Calculated properties

crystal & space group & system & theory & remark & result & experiment \\
\hline
body-centered tetragonal In(100) & - & 6.7 Å thick film & r²SCAN & - & surface energy 0.42 J/m² & In (I4/mmm): mean surface energy 0.674 J/m² (high temperature, near melting point) \\
Y2TaNbO8 & C2 & neutral Nb-on-Y antisite (site 2 of 2), 24-atom cell & LDA & - & net spin moment of the cell 2 μB; largest spin moment on one atom 1.263 μB & - \\
tetragonal GeO₂(100) & - & 6.7 Å thick film & PBE+D3(BJ) & - & electron affinity 6.17 eV & - \\
monoclinic TiMo₂(010) & P2₁/m & 4.4 Å thick film & GGA-PBE & - & density of states within about 0.2 eV of the Fermi level 1.423 states/eV per atom & - \\
Si5C3Ge2 & Cm & neutral Ge interstitial, 30-atom cell & GGA-PBE & - & largest shift of a host atom 1.198 Å & - \\
AgCl & - & (001) slab, thickness ~11 Å, Na replacing the outermost Ag atoms & revPBE & - & ionization potential 4.94 eV & - \\
L10 AgAu & P4/mmm & - & PET-MAD-S 1.6 (machine-learned potential) & - & volume 17.6 Å³ per atom & - \\
B1 PbS(001) & - & 15.0 Å thick film & GGA-PBE & - & surface energy 0.19 J/m² & - \\
stishovite (SiO₂) & - & (100) slab, 8.4 Å thick film & WC & - & calculated smallest direct gap 4.636 eV & bulk SiO2 (P42/mnm): optical gap 8.75 eV (single crystal, 290 K, optical absorption threshold) \\
orthorhombic CoAuSi₂ & Pmn2₁ & point defect Cu_Au, 12.5% Cu doping & LDA & - & density of states within about 0.4 eV of the Fermi level 0.368 states/eV per atom & - \\
B1 NaH(110) & - & 6.8 Å thick film & GGA-PBEsol & doubtful: it includes the strain energy of another functional's geometry & surface energy 0.49 J/m² & - \\
monoclinic WAsBr & Pm & - & PBE+D3(BJ) & - & formation energy 0.00 eV per atom & - \\
monoclinic W₂Mo₂S₃Te₅ & Pm & point defect Te_W⁰ (next to 6 Te), 24-atom host supercell, chemical potentials taken from the elemental phases & vdW-DF-cx & doubtful: it includes the strain energy of another functional's geometry & formation energy 2.78 eV & - \\
monoclinic ordered W₀.₅Mo₀.₅Te₂ & Cm & two-dimensional (2D) nanosheet, 2-layer stack & rVV10 & doubtful & ionization potential 4.88 eV & - \\
orthorhombic ordered NiGe₀.₅Si₀.₅(110) & Pmm2 & 4.5 Å thick film & GGA-PBEsol & - & mean distance to the nearest neighbour 2.327 Å; distance between the film's outermost nuclei 2.608 Å; shortest distance between two atoms 2.292 Å & - \\
orthorhombic ordered Sn₀.₂₅Si₀.₇₅ & Pmma & point defect V_Sn⁰, Si-rich limit, 32-atom supercell & PET-OMat-S (machine-learned potential) & - & formation energy 0.99 eV & - \\
Sn2SSe3 & P3m1 & - & PBE+D3(BJ) & - & calculated widest gap near the Fermi level 0.619 eV; calculated gap between filled and empty levels 0.619 eV & - \\
MoWS₂Se₂ & - & two-dimensional (2D) nanosheet & GGA-PBEsol & doubtful: the cell and its end members may not have kept one structure & energy of mixing from WSSe and MoSSe as such sheets -1.999 meV/atom & - \\
Pd & - & (111) slab, thickness ~13 Å, Au replacing the outermost Pd atoms & GGA-PBEsol & - & mean distance to the nearest neighbour 2.740 Å; height between the outermost atoms 11.52 Å; distance from a replaced site to the nearest atom of the rest of the film 2.862 Å & - \\
orthorhombic InGaAlAs₃ & Imm2 & point defect V_As⁰ (next to 2 Al and 2 In), 30-atom host supercell, chemical potentials taken from the elemental phases & PBE+D3 & doubtful: it includes the strain energy of another functional's geometry & formation energy 2.80 eV & - \\
Cu2InAl3 & Fmm2 & - & PET-OMat-S (machine-learned potential) & - & shear modulus (Hill average) 21.41 GPa; Young's modulus (Hill average) 59.13 GPa; Poisson's ratio (Hill average) 0.381; longitudinal speed of sound in a polycrystal 4.487 km/s; transverse speed of sound in a polycrystal 1.970 km/s; elastic Debye temperature 261.7 K & - \\
trigonal ordered ZnS₀.₇₅Te₀.₂₅(11-20) & P3m1 & 5.9 Å thick film & PET-OMat-S (machine-learned potential) & - & surface energy 0.27 J/m² & - \\
orthorhombic ZrTiPt₂Si₂(100) & Pmn2₁ & 5.8 Å thick film & r²SCAN & - & calculated band gap 0.00 eV & - \\
zinc blende Sn₀.₅Ge₀.₅ & - & - & r²SCAN & - & volume 28.8 Å³ per atom & - \\
skippenite (Bi2Se2Te) & R-3m & sheet, 2 layers & GGA-PBE & - & ionization potential 5.37 eV & - \\
tetragonal In₂SbBi & P4mm & point defect Sn_Sb, 25% Sn doping & LAK & - & density of states within about 0.4 eV of the Fermi level 0.368 states/eV per atom & - \\
rhombohedral LiYS₂ & R-3m & point defect V_S⁰, 28-atom supercell & GGA-PBE & - & mean outward shift of the defect site's first shell of neighbours 0.057 Å; largest shift of a host atom 0.137 Å & - \\
rhombohedral MnZrO₃ & R3c & - & PET-OMat-S (machine-learned potential) & not the ground state & elastic constant C44 67.41 GPa; Poisson's ratio (Hill average) 0.321; longitudinal speed of sound in a polycrystal 6.920 km/s; transverse speed of sound in a polycrystal 3.555 km/s; elastic Debye temperature 510.2 K & - \\
1T-SnSe₂ & - & two-dimensional (2D) nanosheet, 1-layer slab & r2SCAN+rVV10 & doubtful: it includes the strain energy of another functional's geometry & formation energy -0.37 eV per atom & - \\
sudburyite (PdSb) & P63/mmc & (11-20) surface, 4.1 Å film & LDA & - & surface energy 0.84 J/m² & - \\
cubic FeIrAl₂ & Fm-3m & - & RPBE & doubtful & density of states within about 0.4 eV of the Fermi level 0.597 states/eV per atom & - \\
α-Zr(11-20) & - & 6.4 Å thick film & BLYP & doubtful: the cells may differ in a second way, such as a distortion that only some of them made, so their differences needn't come from the stated change & density of states within about 0.4 eV of the Fermi level 1.458 states/eV per atom & - \\